Simulation summary

hafnium oxide (Hf8O13) [R-3, rhombohedral]
functional: AM05
remark: doubtful: it includes the strain energy of another functional's geometry
E_f: -3.08 eV/atom

SiV2MoO10, ultrathin sheet, uniaxially strained in-plane by +3%, normal to a shortest lattice vector
functional: DFT (PBEsol)
mean nearest-neighbour (NN) spacing: 1.668 Å
vertical height h between the lowest and highest atoms: 5.961 Å
minimum distance from Si to its nearest neighbors: 1.662 Å
maximum distance from Si to its first-shell neighbors: 1.662 Å
in-plane strain perpendicular to the loading direction: 0.360 %

WFe2B3 [Cmcm]
functional: DFT-LDA
remark: doubtful: it includes the strain energy of another functional's geometry
energy per atom referenced to the Amm2 atomic arrangement: -27.16 meV per atom

hexagonal La2O3, (0001) biaxial strain, ε = -2%
functional: WC
hole eff. mass (directional harmonic avg.): 1.319 m_e

W3MoS2Se6 [Pm, monoclinic]
functional: PBE+D3(BJ)
E_f: -0.67 eV/atom

molybdenum chromium boride (Mo3Cr2B) [P4_132, cubic]
functional: DFT (PBE)
computed k-mesh bandgap (can be wider than the actual bandgap, values under 0.1 eV given as 0): 0.00 eV

Sb2O3 [Fd-3m, cubic], (001) biaxial strain, ε = -0.5%
functional: r2SCAN+D4
remark: doubtful
hole eff. mass (directional harmonic avg.): 1.951 m_e

zirconium lead sulfide (ZrPbS) [P4/nmm, tetragonal]
functional: DFT (PBEsol)
cell volume per atom: 21.4 Å³/atom

rutile-type VF2
functional: MACE-MPA-0 (machine-learned potential)
remark: without LO-TO splitting
ω_max(Γ): 424 1/cm

intermetallic Li4AgCuBi2 [R3m, rhombohedral]
functional: DFT (PBE)
cell volume per atom: 18.8 Å³/atom

cubic SrTiO3 [Pm-3m], started as Pmmm
functional: GW (G0W0 from LDA)
computed minimum direct energy gap: 3.772 eV
experiment: smallest direct gap = 3.77 eV (cubic perovskite, single crystal, 300 K, spectroscopic ellipsometry)

θ-Al2O3 [C2/m]
functional: DFT (PBEsol)
electron effective mass: 0.37 m_e

K2NiF4-type Ba2PbO4, at 20 GPa
functional: GW (G0W0 from PBE)
computed band gap: 2.72 eV
experiment: Ba2PbO4 (I4/mmm) at ambient pressure: band gap = 1.45 eV (powder, diffuse reflectance)

ZnSnO3 [R32], -3.6% biaxial strain in the (0001) plane, other dimensions held
functional: DFT (PBE)
mean nearest-neighbour (NN) spacing: 2.007 Å
minimum distance from Zn to its nearest neighbors: 1.992 Å
maximum distance from Zn to its first-shell neighbors: 1.992 Å

CuAu-type LiBi
functional: PET-OMat-S (machine-learned potential)
cell volume per atom: 24.2 Å³/atom

AlBNP [P3m1, trigonal], (0001) biaxial strain, ε = -1%
functional: PET-OMat-S (machine-learned potential)
wavenumber of the lowest-lying optical phonon at the Brillouin zone centre (negative if imaginary): 173.7 1/cm

ScNi6AsP3 [P-6m2, hexagonal]
functional: SCAN
DOS within ~0.4 eV of EF: 0.510 states/eV per atom

LiAsI4 [C2/m, monoclinic]
functional: PBE+D3(BJ)
average distance from the I site to its 3 nearest neighbors: 2.892 Å

lithium cobalt phosphide (LiCo6P4) [P-6m2, hexagonal], ε_biax = +4.5% in the (10-10) plane, all other strains zero
functional: DFT (PBE)
DOS within ~0.4 eV of EF: 0.692 states/eV per atom
energy difference ΔE with respect to the unstrained lattice: 57.76 meV per atom
average in-plane stress (σxx + σyy)/2 (tensile > 0): 16.52 GPa

BP [P-6m2], -2% biaxial strain in the (0001) plane
functional: HSE06@PBE
remark: doubtful: the k-points may have missed a band edge, or a crossing of bands
computed band gap: 0.96 eV
experiment: unstrained BP (F-43m): band gap = 2.0 eV (298 K)

W2Mo2S7Se [P3m1], -1% biaxial strain in the (0001) plane
functional: DFT (PBEsol)
electron effective mass: 0.57 m_e

scandium indium nitride (Sc5InN6) [P4/mmm, tetragonal]
functional: PET-OMat-S+D3(BJ) (machine-learned potential)
remark: without LO-TO splitting
ω_max(Γ): 638 1/cm

rutile SnO2 [P42/mnm]
functional: rigid-ion Morse (force field)
E − E(Fddd): -533.4 meV per atom

magnesium zinc oxide (MgZn2O3) [P3m1, trigonal], uniaxial strain ε = -1% along [1-100]
functional: PET-OMAD-S+D3(BJ) (machine-learned potential)
cell volume per atom: 11.6 Å³/atom

InVSi2O6 [C2/c, monoclinic]
functional: PBE+U
a: 9.971 Å
b: 9.326 Å
cell parameter along the c axis: 5.457 Å
β (conventional cell): 103.7 deg

CsGeBrI2 [Cm, monoclinic]
functional: DFT (PBEsol)
wavenumber of the lowest-lying optical phonon at the Brillouin zone centre (negative if imaginary): 19.19 1/cm

Mg2Ge2N3Cl3 [R3], +3.6% biaxial strain in the (10-10) plane
functional: DFT (PBEsol)
energy difference ΔE with respect to the unstrained lattice: 17.21 meV per atom
average in-plane stress (σxx + σyy)/2 (tensile > 0): 4.663 GPa

Zn2Cd3Sn3O8 [P4mm]
functional: rev-vdW-DF2
DOS within ~0.4 eV of EF: 0.177 states/eV per atom

B2 MgAg
functional: DFT (PBEsol)
cell volume per atom: 17.7 Å³/atom
experiment: volume = 18.00 Å³/atom (diffraction)

titanium carbide (TiC) [Fm-3m, cubic], keeping the HfC lattice
functional: DFT (PBE)
mean nearest-neighbour (NN) spacing: 2.327 Å
average distance from the Ti site to its 6 nearest neighbors: 2.327 Å

platinum zirconium titanium sulfide (PtZrTiS6), ultrathin sheet, biaxial strain ε∥ = +1.5%
functional: HSE06 hybrid DFT
computed minimum direct energy gap: 2.085 eV

Ge2Si [C2/m, monoclinic], at 2 GPa
functional: DFT (PBE)
cell volume per atom: 22.1 Å³/atom